- NaCl-type GdAs: PBE ρ 7.54 g/cm³, energy relative to competing phases -333 meV atom⁻¹, E$_{coh}$ per atom 4.87 eV atom⁻¹, density of states at the Fermi energy 0.09 per eV per atom
- La2CCl2 (P-3m1), (0001) surface: r2SCAN+D4 E$_{vac}$ − E$_{VBM}$ 5.5 eV
- RbFeTe$_2$ (F222): r2SCAN+rVV10 largest local moment 3.38 μB, volume magnetization μ$_{0M}$ 0.00 T, energy advantage of parallel spin alignment over the best alternative arrangement -325.4 meV per magnetic atom
- Ca2Mg(BO3)2 (C2/m): r2SCAN+rVV10 V/N 10 A^3/atom
- Ge$_2$W$_5$As$_2$Te$_{10}$ (P$\bar{6}$m2), element: As: r2SCAN+rVV10 principal component of the electric field gradient at the arsenic nucleus -4.76 10²¹ V/m², asymmetry parameter of the electric field gradient at the arsenic site 0.00, ⁷⁵As quadrupolar coupling constant C$_Q$ 35.8 MHz, nuclear quadrupole resonance frequency of arsenic-75 17.9 MHz
- Si$_2$O$_3$(OH)$_2$·2H$_2$O (Cc): the Bethe-Salpeter equation (on r2SCAN's bands) lowest singlet exciton binding energy from the Bethe–Salpeter equation 1.658 eV, energy of the first bright exciton relative to the lowest singlet exciton 7 meV, energy difference ΔE between the first non-dark singlet state and the lowest singlet state 0.000 meV, total oscillator strength per unit volume of the lowest-energy bright exciton 0.19 per nm³, lowest bright exciton oscillator strength for optimally polarised light 0.6 per nm³, ΔE$_{ST}$ 261.4 meV
- Ag$_3$CuF$_6$ (P2$_1$/c): r2SCAN+rVV10 V/N 13 A^3/atom
- ScUO3 (Imma): r²SCAN largest local moment 2.38 μB, volume magnetization μ$_{0M}$ 0.53 T
- Hf4MoAs3 (I4/mcm): r²SCAN E$_f$ -0.7 eV atom⁻¹
- Na$_2$AgI$_4$ (P$\bar{1}$): r²SCAN E$_f$ -0.9 eV atom⁻¹
- CoO(OH) (Pna21): r2SCAN+rVV10 ρ 5.66 g/cm³, E$_{coh}$ per atom 4.54 eV atom⁻¹; vs expt.: CoO(OH) (R-3m): density = 4.72 g/cm³
- 3R-Gd$_2$CBr$_2$: r2SCAN+rVV10 magnetization M 2.8 μB/atom
- Al$_2$Si$_2$O$_7$ (P$\bar{1}$): HSE06 calculated smallest direct band-gap energy E$_g$,dir 7.28 eV
- Sc$_3$TiVSi$_3$ (P$\bar{3}$1m): PBE E$_f$ -0.7 eV atom⁻¹
- NaPF6 (P63/m): r²SCAN E$_f$ -3.0 eV atom⁻¹
- MgIn$_2$Se$_4$ (R$\bar{3}$m), gap: G0W0, wavelength: 589, thickness: 500: an independent-particle absorption spectrum (r2SCAN, shifted to G0W0's gap) calculated energy of the absorption threshold above the fundamental gap 0.18 eV, n(589 nm) 2.59, optical anisotropy Δn (589 nm) 0.264
- CeMgPt (P$\bar{6}$2m): r²SCAN largest local moment 1.01 μB, volume magnetization μ$_{0M}$ 0.21 T, magnitude of the spin polarization at the Fermi level 40 %
- Tl$_2$FeO$_5$ (C2/c): r2SCAN+U magnetization M 0.0 μB/atom
- La$_7$Ni$_3$ (P6$_3$mc): PBE ρ 6.65 g/cm³, energy relative to competing phases -14 meV atom⁻¹, E$_{coh}$ per atom 4.62 eV atom⁻¹, density of states at the Fermi energy 1.10 per eV per atom
- Zr3Ta5V16 (P3m1), no spin: r²SCAN bulk modulus B 181 GPa
- Cr$_3$Ge$_5$O$_{16}$ (Imm2): r2SCAN+U ρ 5.72 g/cm³, energy relative to competing phases 23 meV atom⁻¹, density of states at the Fermi energy 0.03 per eV per atom
- NiS$_2$ (Pbca): r2SCAN+rVV10 magnetization M 0.0 μB/atom
- Rb$_3$Co$_4$O$_8$ (P$\bar{4}$): r2SCAN+U largest local moment 2.89 μB, volume magnetization μ$_{0M}$ 0.05 T, energy advantage of parallel spin alignment over the best alternative arrangement -378 meV per magnetic atom
- Ni$_2$SeBr$_2$ (P6$_3$/mmc): r2SCAN+rVV10 V/N 20 A^3/atom
- V$_3$W$_2$Os$_3$ (Pm): r²SCAN ρ 15.82 g/cm³, energy relative to competing phases 43 meV atom⁻¹, E$_{coh}$ per atom 6.99 eV atom⁻¹, density of states at the Fermi energy 0.78 per eV per atom
- TlAg3Te2 (P-1): r2SCAN+rVV10 ρ 8.24 g/cm³, E$_{coh}$ per atom 2.97 eV atom⁻¹
- UBN (Cmcm): r²SCAN V/N 12 A^3/atom; vs expt.: volume = 11.75 Å³/atom (diffraction)
- Na$_6$MnN$_3$ (P6$_3$/mcm): r²SCAN V/N 21 A^3/atom
- La$_2$YMnO$_6$ (P2$_1$/c): r2SCAN+rVV10 ρ 6.22 g/cm³, E$_{coh}$ per atom 6.75 eV atom⁻¹
- Ag$_3$GeS$_3$ (R$\bar{3}$): PBE ρ 4.31 g/cm³, energy relative to competing phases 63 meV atom⁻¹, E$_{coh}$ per atom 3.06 eV atom⁻¹
- CsGaSe2 (I-4m2): HSEsol magnetization M 0.0 μB/atom
- La2Rh2Bi (P63/mmc): r²SCAN ρ 8.33 g/cm³, E$_{coh}$ per atom 4.97 eV atom⁻¹, density of states at the Fermi energy 1.097 per eV per atom